Computed values

Ba(N3)2 (P21/m)
functional: r2SCAN with independent particles and HSE06's gap, at long wavelengths
zero-frequency birefringence at the independent-particle level: 0.513
zero-frequency IPA refractive index n(0): 1.85

ZrTe5 (Cmcm)
functional: rev-vdW-DF2
V/N: 33.5 A^3/atom

MgHgSn2P4 (I-4), temperature: 300, mass of: Mg, mass: 200.6
functional: Boltzmann equation in r2SCAN+rVV10, with Mg's mass set to 200.6
κ_l,avg (300 K, BTE, r2SCAN, mass of one element modified): 4.84 W/m-K
largest eigenvalue of κ_lat (r2SCAN, phonon BTE, T = 300 K, one element's mass altered): 4.88 W/m-K
lattice thermal conductivity along the least conductive direction at room temperature (BTE, r2SCAN, one element's atomic mass modified): 4.76 W/m-K
ratio of maximum to minimum directional lattice thermal conductivity at room temperature from the Boltzmann transport equation with r2SCAN and an altered atomic mass for one element: 1.02
κ_lat (avg., isotopically pure, 300 K, r2SCAN-BTE, mass of one element modified): 5.03 W/m-K
average frequency-normalised phonon broadening at room temperature from Boltzmann transport in r2SCAN with a modified mass for one element: 0.77 %

CdZn2Te3 (Imm2)
functional: r2SCAN
net magnetic moment μ: 0.00 μB per atom

Pr2CdO2 (I4/mmm)
functional: r2SCAN
remark: 4f moments left out
net magnetic moment μ: 0.00 μB per atom

TiSnO4 (I41md)
functional: HSE06
calculated smallest direct gap: 3.45 eV

CaCo2Mn2O8 (Imm2)
functional: r2SCAN+U
thermal-conductivity-weighted median phonon mean free path Λ_50 at room temperature (Boltzmann transport, r2SCAN with Hubbard U): 46.2 nm
four-phonon scattering fraction for heat-carrying modes at room temperature from the Boltzmann transport equation with r2SCAN+U: 3.0 %

Mg3ZnTe4 (I-42m)
functional: r2SCAN+rVV10
calculated Kane parameter E_p for the transition across the lowest direct bandgap: 11.84 eV

brownmillerite-type Sr2MnGaO5
functional: Meep, on r2SCAN with the gap of HSE06
WGP extinction ratio at 248 nm: 5.0 dB
WGP transmittance at 248 nm: 83 %

GaAl7N8 (Cm)
functional: r2SCAN
κ_ph,a (300 K, r2SCAN BTE): 124.89 W/m-K
BTE-calculated b-direction phonon thermal conductivity κ_ph at room temperature in r2SCAN: 147.19 W/m-K
phonon thermal conductivity along the c axis at room temperature from r2SCAN Boltzmann transport calculations: 137.54 W/m-K
κ-weighted median phonon MFP (r2SCAN, BTE, 300 K): 656.7 nm
Tr(κ_L)/3 of the isotopically pure material at room temperature (BTE, r2SCAN functional): 142.86 W/m-K
fractional four-phonon contribution to the inverse lifetime of heat-carrying phonons at room temperature from Boltzmann transport theory at the r2SCAN level: 2.0 %

TaNb4C5 (I4/m)
functional: r2SCAN
V/N: 11.2 A^3/atom

Cu3Al (Pmmn)
functional: r2SCAN
line resistivity at 8 nm linewidth and 300 K (square cross-section, r2SCAN with any spin-orbit coupling correction): 12.7 micro-ohm cm
Drude momentum relaxation time of electrons at room temperature in r2SCAN, with any spin-orbit coupling correction included: 16.4 fs
r2SCAN Ziman electron-phonon resistivity at 77 K, SOC-corrected where applicable: 0.62 micro-ohm cm
r²SCAN intraband plasma frequency with spin-orbit coupling correction, if any: 8.22 eV
temperature coefficient of resistivity (TCR) due to electron-phonon scattering at room temperature: 0.372 % per K
r2SCAN electrical resistivity anisotropy ratio (max/min, including any SOC correction): 1.49

CaCu2As2 (I4/mmm)
functional: r2SCAN
volumetric mass density: 5.91 g/cm³
signed distance to the hull of all other phases (positive above): 28 meV per atom
cohesion energy: 3.68 eV/atom
D(E_F): 0.34 per eV per atom

SrGa3Ge (I4mm)
functional: r2SCAN+rVV10
spin polarization P of the electric current (P < 0 for minority spin): 0.00 %
rms Fermi velocity: 9.89 10⁵ m/s
smallest principal plasma frequency: 2.30 eV
bulk resistivity times mean free path, ρ_0λ: 19.0 10⁻¹⁶ Ω m²
minimum ρλ over the transport axes: 14.1 10⁻¹⁶ Ω m²
ρλ along the worst axis: 63.5 10⁻¹⁶ Ω m²

Mg2CoV2O8 (Cmce)
functional: r2SCAN+U
B_0: 124 GPa

(111) Mn3Pt5 surface (Cmmm)
functional: r2SCAN
E_vac − E_F: 4.60 eV

Hf5Ge3 (P63/mcm)
functional: Ziman's formula (on r2SCAN's electron-phonon coupling, with PBEsol's spin-orbit correction)
r2SCAN phonon-limited temperature coefficient of resistivity α at room temperature with any correction for spin-orbit coupling: 0.354 % per K

RbSc(SeO3)2 (P63mc)
functional: HSE06
calculated E_g: 5.93 eV
experiment: optical gap 4.9 eV (298 K, UV-vis diffuse reflectance)

ZrInSn (Cmcm)
functional: r2SCAN
spin polarization P of the electric current (P < 0 for minority spin): 0.00 %
smallest principal plasma frequency: 3.89 eV
max. eigenvalue of the ω_p tensor: 4.66 eV
bulk resistivity times mean free path, ρ_0λ: 17.3 10⁻¹⁶ Ω m²
minimum ρλ over the transport axes: 14.1 10⁻¹⁶ Ω m²
ρλ along the worst axis: 19.8 10⁻¹⁶ Ω m²

fcc La
functional: r2SCAN
V/N: 36.9 A^3/atom
experiment: volume 37.03 Å³/atom (diffraction)

Ni2V2O7 (P21/c)
functional: r2SCAN
remark: without scattering by spins
κ_ph,a (300 K, r2SCAN BTE): 8.01 W/m-K
BTE-calculated b-direction phonon thermal conductivity κ_ph at room temperature in r2SCAN: 9.44 W/m-K
phonon thermal conductivity along the c axis at room temperature from r2SCAN Boltzmann transport calculations: 8.94 W/m-K
Tr(κ_L)/3 of the isotopically pure material at room temperature (BTE, r2SCAN functional): 8.90 W/m-K
lattice thermal conductivity along the most conductive direction at room temperature (BTE, r2SCAN): 9.44 W/m-K

Ti3SnO8 (P2), (021) surface
functional: r2SCAN
E_surf: 1.29 J/m²

MgGeAs2 (I-42d), temperature: 900, carriers: electrons, doping: 19
functional: r2SCAN's bands with HSE06+D3's correction to the gap (with spin-orbit coupling)
calculated band-gap energy (incl. SOC): 1.73 eV

Ca2PCl (R-3m)
functional: r2SCAN+rVV10
B_0: 41 GPa

NaMnTiTe4 (Pm), (101) surface
functional: r2SCAN
E_surf: 0.23 J/m²

(201) Zr4ON3 surface (Cmmm)
functional: r2SCAN
E_vac − E_F: 2.00 eV

CuBr2 (C2/m)
functional: r2SCAN+rVV10
rigidity modulus: 11 GPa
Young's modulus: 28 GPa

Pr2BiN (P4/nmm)
functional: r2SCAN+rVV10
V/N: 26.6 A^3/atom

Ti3ON (R3c)
functional: r2SCAN, from the optical spectrum
Drude plasma energy ħω_p: 3.08 eV

Nb2InB (P63/mmc)
functional: r2SCAN
rms Fermi velocity: 4.84 10⁵ m/s
intraband plasma frequency for a-axis polarisation: 3.00 eV
b-axis plasma energy ħω_p: 3.00 eV
ω_p,c: 3.03 eV

(0001) T2-MgAl2C2 surface (P-3m1)
functional: r2SCAN
E_surf: 1.36 J/m²

MnFe4 (Fmmm)
functional: revTPSS
enthalpy of formation: 0.03 eV/atom